First-principles data

Task: estimate the GGA-PBE result for hexagonal perovskite barium vanadium trisulfide.
Answer: energy of formation -1.39 eV/atom

Task: estimate the MACE-MPA-0 (machine-learned potential) result for rhombohedral Cs6OCl4 (R-3c) (-2% biaxial strain in the (0001) plane).
Answer: energy relative to the unstrained cell 2.487 meV/atom and mean in-plane stress, positive in tension -0.500 GPa

Q: What does GGA-PBEsol give for HfGeSi4N8 (Pm) (-2.4% biaxial strain in the (001) plane)?
A: The lattice constant a is 7.615 Å, the lattice constant b is 2.943 Å, the lattice constant c is 7.845 Å, the density is 4.986 g/cm³, the mean distance to the nearest neighbour is 1.750 Å and the shortest distance from Hf to its first shell of neighbours is 1.942 Å.

Task: estimate the SevenNet-l3i5 (machine-learned potential) result for Hf3ZrN2 (Amm2).
Answer: energy of formation -1.27 eV/atom

Task: estimate the PBE+D3(BJ)+SOC result for a sheet of Sb2SeTe2 (-0.5% uniaxial strain along a shortest lattice vector) (remark: doubtful).
Answer: ionization energy 5.32 eV

Task: estimate the rSCAN result for tetragonal magnesium dicarbide (I4/mmm) (remark: without LO-TO splitting).
Answer: top optical phonon 1951 cm-1

Experimentally, MoP (P-6m2) has a highest zone-centre phonon of 409 cm⁻¹ (single crystal, Raman at room temperature).
Q: What does GGA-PBEsol give for hexagonal molybdenum monophosphide (remark: without LO-TO splitting)?
A: The top optical phonon is 411 cm-1.

Q: What does GGA-PBE give for CoAu2Cu3 (P2/m) (+1% biaxial strain in the (001) plane, other dimensions held)?
A: The net moment is 0.27 μB/atom.

Task: estimate the DFT-LDA result for monoclinic Si2GeN4 (P21/m).
Answer: calculated band gap 3.79 eV

Q: What does GGA-PBE give for Sc3GaP4 (Cm)?
A: The hole mass (harmonic mean over directions) is 1.073 m_e.

Q: What does TPSS give for rhombohedral Hf2Zr3O10 (R-3m) (+3% biaxial strain in the (0001) plane)?
A: The calculated smallest direct gap is 3.800 eV.

Q: What does DFT-LDA give for hexagonal NbSSe (P-6m2) (P-6m2 order with 30% unlike pairs) (remark: doubtful)?
A: The density of states within about 0.4 eV of the Fermi level is 0.710 states/eV per atom.

Q: What does PET-MAD-S 1.6 (machine-learned potential) give for hexagonal KSr2AsI2 (P-6m2)?
A: The shear modulus (Hill average) is 11.32 GPa, the Young's modulus (Hill average) is 29.14 GPa, the elastic constant C11 is 35.81 GPa, the elastic constant C12 is 19.86 GPa, the elastic constant C13 is 12.15 GPa and the elastic constant C33 is 45.06 GPa.

Task: estimate the rVV10 result for Zn5Ge3O8 (Cm).
Answer: energy of formation -1.21 eV/atom

Q: What does PBE+D3 give for cubic SrCd (Pm-3m)?
A: The density of states within about 0.2 eV of the Fermi level is 0.707 states/eV per atom, the mean Fermi velocity is 5.812 10⁵ m/s, the shear modulus (Hill average) is 14.51 GPa, the Young's modulus (Hill average) is 36.04 GPa, the elastic constant C11 is 37.01 GPa and the elastic constant C12 is 16.44 GPa.

Task: estimate the AM05 result for monoclinic Pb4IBr7 (Cm) (remark: doubtful).
Answer: mean electron mass 0.45 m_e

Task: estimate the GGA-PBEsol result for trigonal CaCd2P2 (P-3m1) (at 6 GPa).
Answer: hole mass (harmonic mean over directions) 0.190 m_e

Task: estimate the PBE+D3(BJ) result for SnPt3Se8 (C2/m) (-1% biaxial strain in the (100) plane).
Answer: longest distance from Se to its first shell of neighbours 2.704 Å and strain normal to the (100) plane 1.752 %

Q: What does GGA-PBE give for orthorhombic Pt2GeSi (Pmn21) (+1% biaxial strain in the (010) plane, other dimensions held)?
A: The density of states within about 0.2 eV of the Fermi level is 0.256 states/eV per atom, the energy relative to the unstrained cell is 3.146 meV/atom and the mean in-plane stress, positive in tension is 3.226 GPa.

Q: What does GGA-PBEsol give for tetragonal Cs3TaNb2O9 (P4mm)?
A: The energy of formation is -2.59 eV/atom.

Q: What does PBE0@PBE give for orthorhombic Ga2AlSb3 (Imm2) (at 6 GPa)?
A: The calculated band gap is 1.95 eV.

Q: What does GGA-PBE give for HfCoSi (F-43m)?
A: The density of states within about 0.2 eV of the Fermi level is 1.376 states/eV per atom, the mean Fermi velocity is 1.763 10⁵ m/s, the spin polarisation near the Fermi level is -28.03 % and the largest spin moment on one atom is 0.411 μB.

Q: What does revTPSS give for PbGe5 (I-4m2)?
A: The density of states within about 0.2 eV of the Fermi level is 0.099 states/eV per atom.

Task: estimate the GGA-PBE result for cubic Ag2Pb (Fm-3m) (remark: without LO-TO splitting).
Answer: top optical phonon 115 cm-1

Experiment gives unstrained NaBiO2 (C2/c) a volume of 15.60 Å³/atom (diffraction).
Task: estimate the SevenNet-0+D3(BJ) (machine-learned potential) result for rhombohedral NaBiO2 (R-3m) (+3% biaxial strain in the (10-10) plane).
Answer: volume 15.6 Å³/atom

Task: estimate the GGA-PBEsol result for trigonal Hg2Sb2Te5 (P-3m1) (P-3m1 order with 29% unlike pairs).
Answer: volume 29.3 Å³/atom

Task: estimate the GGA-PBE result for a sheet of ScBiSb2Se2Te4 (+3% uniaxial strain along a shortest lattice vector, other dimensions held).
Answer: hole mass (harmonic mean over directions) 1.007 m_e, energy relative to the unstrained cell 5.024 meV/atom and uniaxial stress, positive in tension 1.712 N/m

Task: estimate the r²SCAN+D3(BJ)-ATM result for rhombohedral Sc2InGaO6 (R3) (+2% biaxial strain in the (11-20) plane).
Answer: calculated smallest direct gap 4.382 eV

Q: What does GGA-PBE give for monoclinic KBiSn2O6 (C2/m)?
A: The mean distance from the Sn site to its 5 nearest neighbours is 2.064 Å.

Task: estimate the PBE+D3(BJ) result for CdHgBr4 (P-4m2).
Answer: volume 33.1 Å³/atom

Q: What does HSEsol give for a sheet of BN?
A: The calculated band gap is 5.77 eV.

Task: estimate the PET-OMat-S (machine-learned potential) result for Ti2CN (Imm2).
Answer: volume 10.3 Å³/atom